First-principles data

Compound; Symmetry; Case; Method; Remark; Result; experiment
CaAl2PtPb; Fmm2, no. 42; -; SevenNet-0 (machine-learned potential); doubtful: it relaxed to a cell whose proportions differ from the given one's by over 8%; highest zone-center phonon frequency of the computed cell 361.5 cm^-1; -
In2Sc5TiAg4; I4/mmm; -; DFT-r2SCAN; -; "theoretical density 6.340 g/cm^3; mean nearest-neighbor separation 2.938 angstrom; cell length a 4.865 angstrom; lattice parameter c 20.67 angstrom; average bond length from Sc to its 8 closest atoms 2.989 angstrom; average bond length from Ti to its 8 closest atoms 2.947 angstrom"; -
Mg2ScZn6; P6/mmm; -; DFT-HSE06; -; computed band gap 0.00 eV; -
HgGa4As4Te; R3m; -; HISS; -; "computed minimum direct band gap 0.429 eV; hole effective mass (harmonic mean over directions) 0.186 m0"; -
Zn2SiO4; I-42m; -; DD-r2SCANH; -; computed minimum direct band gap 7.037 eV; Zn2SiO4 (willemite, R-3): band gap = 5.4 eV
NaGeP; R3m, no. 160; -; vdW-DF; -; electron effective mass m* 0.29 m0; -
KAlSi; P-6m2, no. 187; -; RPA@r2SCAN; -; formation energy -0.11 eV per atom; -
Hg3AsClI2; Pm, no. 6; -; r2SCAN+SOC; -; hole effective mass (harmonic mean over directions) 0.154 m0; -
D022 vanadium trialuminide; -; ε_[100] = -1.6%, uniaxial; DFT-HSE06; -; atomic volume 14.3 A^3/atom; -
ordered AlSb0.5As0.5; P-4m2, no. 115; SL with (m, n) = (1, 1); DFT-PBEsol; -; "transverse acoustic velocity v_T in polycrystalline form 2.883 km s⁻¹; Θ_D (elastic) 322.9 K"; -
chalcopyrite copper indium telluride; -; -; WC; without LO-TO splitting; highest optical phonon frequency at Γ 177 cm^-1; -
CdHg3Se2STe; Cm; -; DFT (LDA); -; computed band gap 0.00 eV; -
barium trisulfide; P-421m, no. 113; (001) biaxial strain, ε = +0.5%; vdW-DF-C09; -; atomic volume 24.1 A^3/atom; unstrained BaS3 (P21212): volume = 24.16 Å³/atom (diffraction)
Ba3Mg2Cu2As4; P-3m1, no. 164; -; PET-MAD-S 1.6 (machine-learned potential); -; formation energy -1.03 eV per atom; -
ordered ZrS1.5Te0.5; P3m1, no. 156; -; r2SCAN+rVV10; -; lowest Γ-point phonon frequency excluding acoustic modes (imaginary reported as negative) 20.95 cm^-1; -
Hf2SnN MAX phase; P63/mmc, no. 194; -; TM; -; atomic volume 16.3 A^3/atom; -
low quartz (silica); -; -; rigid-ion Morse (force field); -; atomic volume 12.7 A^3/atom; volume = 12.55 Å³/atom (diffraction)
InGa2BN4; R3m; -; DFT-PBEsol; -; formation energy -0.24 eV per atom; -
Sr2IrPtCN; F222; -; DFT-r2SCAN; -; formation energy -0.59 eV per atom; -
HfZr5AuSn; Pmm2, no. 25; -; DFT-PBEsol; -; K_0 122 GPa; -
Cs2Rb2OI2; I4/mmm, no. 139; -; SevenNet-0 (machine-learned potential); -; atomic volume 44.5 A^3/atom; -
ScPdAg; Cmcm; -; DFT-HSE06; -; lowest Γ-point phonon frequency excluding acoustic modes (imaginary reported as negative) 63.73 cm^-1; -
lithium zinc phosphate; I-4, no. 82; ε_[100] = +0.5%, uniaxial; DFT-r2SCAN; -; atomic volume 11.8 A^3/atom; unstrained LiZnPO4 (Cc): volume = 11.97 Å³/atom (diffraction)
IrCoCu2Al4; Cmm2, no. 35; -; DFT-r2SCAN; doubtful; "total EPC strength λ 0.146; electron mean free path (EMFP) at 300 K 68.02 nm"; -